Computed values

| Formula | Symmetry | System | Theory | Result | expt. |
|---|---|---|---|---|---|
| Ca4MgTe4S | Immm | - | evGW0@r2SCAN | computed E_g^dir 3.451 eV | - |
| CaWO4 | I41/a | +3% biaxial strain in the (100) plane, other dimensions held | GLLB-SC | computed E_g^dir 6.444 eV | - |
| ordered Cd0.375Hg0.625O | P1 | at 2 gigapascals | rev-vdW-DF2 | computed E_g^dir 0.594 eV | - |
| stillwellite-type lead borophosphate | - | - | B3PW91 | computed E_g^dir 6.509 eV; optical transition energy (median) 12.04 eV | - |
| potassium tetratitanate | C2/m | at 8 gigapascals | HSE06 | computed E_g^dir 5.062 eV; hole effective mass m_h* harmonically averaged over directions 4.806 m_e | K2Ti4O9 (C2/m) at ambient pressure: band gap = 3.54 eV (optical absorption edge) |
| Sc4In3N7 | I4/mmm | -0.5% equibiaxial strain in (001) | r²SCAN | computed E_g^dir 0.976 eV | - |
| tetrafluorobenzene | P2_1/c | - | M05-2X | computed E_g^dir 8.177 eV | - |
| ordered BiTa0.5Nb0.5O4 | P2/c | at the lattice parameters of Bi2TaVO8 | r²SCAN | computed E_g^dir 3.671 eV | - |
| HfSSe | P6_3mc | - | revPBE0 | computed E_g^dir 3.129 eV | - |
| tetragonal zircon bismuth orthovanadate | - | uniaxial strain ε = +2.25% along [001] | HSE06 | computed E_g^dir 3.819 eV; E_strained − E_unstrained 4.670 meV per atom; stress along the uniaxial loading direction (positive for tension) 4.623 GPa | - |
| C16H10ZnN4S4 | C2 | +2% equibiaxial strain in (010) | DD-r2SCANH | computed E_g^dir 4.916 eV | - |
| BaBi2O6 | P-31m | - | HSE06 | computed E_g^dir 2.857 eV | optical gap = 1.93 eV (diffuse reflectance) |
| SrMoS4 | I4_1/amd | - | PBEsol | computed E_g^dir 0.949 eV | - |
| Sr2ZrPbO6 | R3 | - | CAM-B3LYP | computed E_g^dir 7.157 eV | - |
| BaPd2S4 | P2_1/m | -0.8% equibiaxial strain in (001) | PBE0-1/3 | computed E_g^dir 3.204 eV | - |
| bismuth(III) telluride | P-3m1 | +1% equibiaxial strain in (0001) | GLLB-SC | computed E_g^dir 1.188 eV | unstrained Bi2Te3 (R-3m): smallest direct gap = 0.18 eV |
| dilead silicate | Pnma | at 5 gigapascals | HSE06 | computed E_g^dir 4.263 eV | - |
| ordered CuAl0.5Ga0.5Se2 | I-4 | - | HSE06 | computed E_g^dir 1.817 eV; optical transition energy (median) 6.224 eV | - |
| CsCdCoH6 | P312 | at 3 gigapascals | DD-RSH-CAM | computed E_g^dir 4.966 eV | - |
| NaZn4As3 | R-3m | uniaxial strain ε = -0.8% along [11-20] | r²SCAN | computed E_g^dir 0.469 eV | - |
| B1 scandium mononitride | - | -0.75% equibiaxial strain in (110) | HSE12 | computed E_g^dir 2.295 eV; E_strained − E_unstrained 2.210 meV per atom; average in-plane stress (tensile positive) -3.985 GPa | unstrained ScN (rock-salt, Fm-3m): smallest direct gap = 2.1 eV |
| ordered LaMo0.5W0.5N3 | R3 | at the lattice parameters of Lu2MoWN6 | DD-r2SCANH | computed E_g^dir 1.796 eV; optical transition energy (median) 4.403 eV | - |
| AgCdCO3H | P-6m2 | - | HSE06@PBE | computed E_g^dir 3.893 eV | - |
| C7H16F3NO3S | P-1 | at 2 gigapascals | mTASK | computed E_g^dir 9.708 eV | - |